{"compound": "Hg2Cd2TeSe3", "space_group": "C2", "method": "QSGW", "computed band gap Eg [eV]": 0.97}
{"compound": "SiTe", "space_group": "Cmc21", "method": "r2SCAN+rVV10", "computed band gap Eg [eV]": 0.66, "lab value": "SiTe (amorphous): optical gap 1.24 eV (mobility edge to mobility edge transition, pump-probe reflectivity)"}
{"compound": "ordered CdTe0.5Se0.25S0.25", "space_group": "#121", "method": "GW (G₀W₀@r2SCAN)", "computed band gap Eg [eV]": 1.55}
{"compound": "K3O(NO2)", "space_group": "#108", "method": "HSE06", "computed band gap Eg [eV]": 1.31}
{"compound": "Sr3B2S6", "space_group": "C2/c", "method": "HSE06", "computed band gap Eg [eV]": 3.26}
{"compound": "SrAgAs", "space_group": "#194", "method": "HSE06 with spin-orbit coupling", "computed band gap Eg [eV]": 0.30}
{"compound": "KNaS", "space_group": "#62", "method": "HSE06", "computed band gap Eg [eV]": 3.62}
{"compound": "La2PbTe", "space_group": "#166", "method": "HSE06", "computed band gap Eg [eV]": 0.00}
{"compound": "Hg3S2F2", "space_group": "#199", "method": "QSGW", "computed band gap Eg [eV]": 4.22}
{"compound": "Ti2O(PO4)2·2H2O", "space_group": "#2", "method": "r2SCAN+rVV10", "computed band gap Eg [eV]": 3.29}
{"compound": "YTiSbO6", "space_group": "P312", "method": "HSE06", "computed band gap Eg [eV]": 4.64}
{"compound": "Sr3Cu2Sc2O5S2", "space_group": "I4/mmm", "method": "HSE06", "computed band gap Eg [eV]": 3.19, "lab value": "optical gap 3.1 eV (at an unstated temperature)"}
{"compound": "TlBiSe2", "space_group": "#166", "method": "QSGW", "computed band gap Eg [eV]": 0.72}
{"compound": "Li2PbGeS4", "space_group": "#121", "method": "HSE06", "computed band gap Eg [eV]": 3.05, "lab value": "band gap 2.41 eV (tetragonal)"}
{"compound": "chalcopyrite MgSnAs2", "space_group": "I-42d", "method": "HSEsol", "computed band gap Eg [eV]": 1.28}
{"compound": "Ga2Te5", "space_group": "I4/m", "method": "HSE06", "computed band gap Eg [eV]": 1.51, "lab value": "Ga2Te5 (I4/m): smallest direct gap 1.36 eV (film, optical absorption corrected for scattering)"}